First-principles data

Cs4ClF3 [Pm-3m] | HSE06@PBE | theoretical band gap: 6.68 eV
Ru2AlSi [P4/mmm], 1/1 superlattice | r2SCAN | theoretical band gap: 0.00 eV
α-B [R-3m], at 5 GPa | HSE06@PBE | theoretical band gap: 1.76 eV; vs experiment: B (phase not stated) at ambient pressure: band gap 1.55 eV (298 K)
pyrite-type RuSe2 | PBE | theoretical band gap: 0.26 eV; vs experiment: band gap 0.9 eV
GeSi3 [P-4m2] | GW (G0W0 from PBE) | theoretical band gap: 0.86 eV
chalcopyrite GaP0.5As0.5 [I-42d] | HSE06 | theoretical band gap: 2.12 eV; vs experiment: GaP0.5As0.5 (alloy, F-43m): band gap 2.0 eV (300 K)
K2CuBr4 [P4/mmm] | PBEsol | theoretical band gap: 0.00 eV
rock-salt ScN [Fm-3m] | r2SCAN | theoretical band gap: 0.33 eV; vs experiment: band gap 0.9 eV
alpha-quartz SiO2 [P3121], +1% biaxial strain in the (0001) plane | HSE06@PBE | theoretical band gap: 7.62 eV; vs experiment: unstrained SiO2 (quartz, P3121): band gap 9.0 eV (approximate)
rock-salt ZnO | GW (G0W0 from PBE) | theoretical band gap: 2.30 eV; vs experiment: ZnO (wurtzite, P63mc): band gap 3.37 eV (bulk)
body-centered tetragonal In, +1.5% equibiaxial strain in (001), other strain components zero | LDA | theoretical band gap: 0.00 eV; vs experiment: unstrained In (I4/mmm): band gap 0 eV (a metal, no gap)
GaBAs2 [P-4m2], biaxial ε_∥ = -1%, (001) plane | PBEsol (remark: doubtful: the gap is so narrow that the bands may be crossed or inverted) | theoretical band gap: 0.14 eV
rock-salt CsI | HSE06@PBE | theoretical band gap: 4.93 eV; vs experiment: CsI (B2 (CsCl-type), Pm-3m): band gap 6.3 eV
strontiofluorite (SrF2), biaxial ε_∥ = -2.4%, (001) plane | HSE06@PBE | theoretical band gap: 9.15 eV
NaInSe2 [R-3m], with the lattice vectors of NaInS2 | PBE0@PBE | theoretical band gap: 2.49 eV
CsCl-type VRu, +1.8% shear deformation between [001] and [110] | TPSS | theoretical band gap: 0.00 eV; vs experiment: unstrained VRu (CsCl type, Pm-3m): band gap 0 eV (a metal, no gap)
ordered Ga0.25Al0.75As [P3m1] | GW (G0W0 from PBEsol) | theoretical band gap: 1.87 eV; vs experiment: Ga0.25Al0.75As (alloy, F-43m): band gap 2.0 eV (300 K, indirect, Schottky barrier photoresponse)
ordered SrSe0.75S0.25 [Pm-3m] | r2SCANh | theoretical band gap: 3.19 eV
NaLi3Cl4 [Pm-3m] | rSCAN | theoretical band gap: 6.72 eV
zinc-blende InP [F-43m], +1.5% uniaxial strain along [001], other dimensions held | GW (G0W0 from PBE) | theoretical band gap: 1.17 eV; vs experiment: unstrained InP (F-43m): band gap 1.34 eV (298 K)
NaAlSi [P4/nmm], at 2 GPa | r2SCAN+rVV10 | theoretical band gap: 0.00 eV; vs experiment: NaAlSi (P4/nmm) at ambient pressure: band gap 0 eV (a metal, no gap)
In2AlSbAs2 [I-4m2] | PBE | theoretical band gap: 0.00 eV
Bi2O2Se [I4/mmm], +2.25% biaxial strain in the (001) plane | HSE06@PBE | theoretical band gap: 0.89 eV
ordered Sc0.25Ga0.25Al0.5N [P4mm] | PBE0 | theoretical band gap: 2.61 eV
Na2HgO2 [I4/mmm] | HSE06@PBE | theoretical band gap: 3.11 eV
YRu2P2 [I4/mmm], with the lattice vectors of YRu2Ge2 | LDA (VWN) | theoretical band gap: 0.00 eV
D022 VAl3 [I4/mmm], -2.4% uniaxial strain along [110] | LDA | theoretical band gap: 0.00 eV
wurtzite BeTe | HSE06 | theoretical band gap: 2.88 eV; vs experiment: BeTe (F-43m): band gap 2.8 eV
CdCl2-type CdBr2 [R-3m], biaxial ε_∥ = -1.2%, (0001) plane | LDA | theoretical band gap: 2.50 eV; vs experiment: unstrained CdBr2 (R-3m): band gap 4.5 eV
ZrTaNb2N4 [P4mm] | PBE | theoretical band gap: 0.00 eV
WC-type ZrTe, uniaxial strain ∥ [0001]: -1.2% | r2SCAN | theoretical band gap: 0.00 eV
Ti2InC MAX phase, at p = 2.5 GPa | PBEsol | theoretical band gap: 0.00 eV; vs experiment: Ti2InC (P63/mmc) at ambient pressure: band gap 0 eV (a metal, no gap)